{"compound": "Ba2 Li7 Pd1", "space_group": "R3m, rhombohedral", "system": "no spin", "method": "r2SCAN meta-GGA", "density [g/cm³]": 2.53, "cohesive energy [eV/atom]": 2.01, "states at Fermi level [per eV per atom]": 0.542}
{"compound": "B2 AuZn", "space_group": "Pm-3m", "method": "r2SCAN meta-GGA", "volume [Å³ per atom]": 16, "experimental value": "volume 15.58 Å³/atom (diffraction)"}
{"compound": "rhodium orthovanadate", "space_group": "Cmcm, orthorhombic", "method": "HSE06 hybrid DFT", "computed band gap [eV]": 2.1}
{"compound": "AgAuCl4", "space_group": "I-4", "method": "r2SCAN, averaged at 300 K", "mean hole mass [mₑ]": 1.87}
{"compound": "defect chalcopyrite ZnGa2Te4", "space_group": "I-4", "method": "HSE06 hybrid DFT", "computed band gap [eV]": 1.8, "experimental value": "band gap 1.35 eV (defect chalcopyrite, 298 K, structure assignment uncertain)"}
{"compound": "RbTlTe3", "space_group": "Cm", "method": "r2SCAN+rVV10", "volume [Å³ per atom]": 36}
{"compound": "Hg6 Sr1 Te1", "space_group": "Cmcm, orthorhombic", "system": "wavelength: 633, thickness: 10", "method": "r2SCAN+rVV10, for the best-conducting or the mean polarisation", "energy of the lowest plasmon for the best-conducting or the mean polarisation [eV]": 10.18}
{"compound": "Ag1 S2 Y1", "space_group": "Pnma, orthorhombic", "method": "HSE06 hybrid DFT", "computed least direct gap [eV]": 3.16}
{"compound": "B5 Ge2 Li5 O20 Ti3", "space_group": "Cmcm, orthorhombic", "method": "r2SCAN meta-GGA", "volume [Å³ per atom]": 8}
{"compound": "Ca2 Ge1 Pt3", "space_group": "R-3m, rhombohedral", "method": "r2SCAN meta-GGA", "density [g/cm³]": 11.08, "energy above competing phases [meV/atom]": 5, "cohesive energy [eV/atom]": 5.18, "states at Fermi level [per eV per atom]": 0.474}
{"compound": "C1 F6 Mg6 O1", "space_group": "Fm-3m, cubic", "method": "r2SCAN meta-GGA", "density [g/cm³]": 3.06, "energy above competing phases [meV/atom]": 166, "cohesive energy [eV/atom]": 4.58}
{"compound": "Au2 Ba2 Te1", "space_group": "R-3m, rhombohedral", "method": "r2SCAN+rVV10", "net moment [μB per atom]": 0.0}
{"compound": "AgAu4", "space_group": "I4/m", "method": "r2SCAN meta-GGA", "energy of formation [eV per atom]": 0.0}
{"compound": "HgAl2Te4", "space_group": "I-4", "method": "r2SCAN, of the electrons alone, at long wavelengths", "birefringence": 0.066, "refractive index": 2.878}
{"compound": "sodium trifluorozincate", "space_group": "Pnma, orthorhombic", "method": "r2SCAN meta-GGA", "volume [Å³ per atom]": 12, "experimental value": "volume 11.72 Å³/atom (293 K, diffraction)"}
{"compound": "Ca1 Te4 Y3", "space_group": "Pm-3m, cubic", "method": "r2SCAN meta-GGA", "net moment [μB per atom]": 0.0}
{"compound": "germanium(II) fluoride", "space_group": "P212121, orthorhombic", "method": "r2SCAN meta-GGA", "density [g/cm³]": 3.75, "energy above competing phases [meV/atom]": 10, "cohesive energy [eV/atom]": 4.03, "experimental value": "density 3.64 g/cm³ (orthorhombic, 298 K), cohesive energy 4.19 eV per atom (heats of formation)"}
{"compound": "Hf1 N2 Sm1", "space_group": "R-3m, rhombohedral", "method": "r2SCAN meta-GGA", "energy of formation [eV per atom]": -1.9}
{"compound": "B4 Ti3 Zn1", "space_group": "Pmmm, orthorhombic", "method": "r2SCAN meta-GGA", "energy of formation [eV per atom]": -0.9}
{"compound": "Co1 O2 Tl1", "space_group": "P21/m, monoclinic", "method": "r2SCAN+U", "volume [Å³ per atom]": 15}
{"compound": "Cu2 S4 Ti1 Zn1", "space_group": "I-4, tetragonal", "method": "r2SCAN, of the electrons alone, at long wavelengths", "birefringence": 0.029, "refractive index": 3.228}
{"compound": "potassium metazirconate", "space_group": "Cmc21, orthorhombic", "method": "r2SCAN meta-GGA", "energy of formation [eV per atom]": -2.7}
{"compound": "Ca1 Rh6 Sb4", "space_group": "P-6m2, hexagonal", "method": "anisotropic Eliashberg theory in PBEsol", "superconducting temperature by anisotropic Eliashberg theory [K]": 0.0}
{"compound": "manganese trichloride", "space_group": "R3, rhombohedral", "method": "r2SCAN+rVV10", "holes' distance to the next band at their edge [eV]": 0.00, "electrons' least distance to the next band, among the states near their edge [eV]": 0.00, "holes' least distance to the next band, among the states near their edge [eV]": 0.00}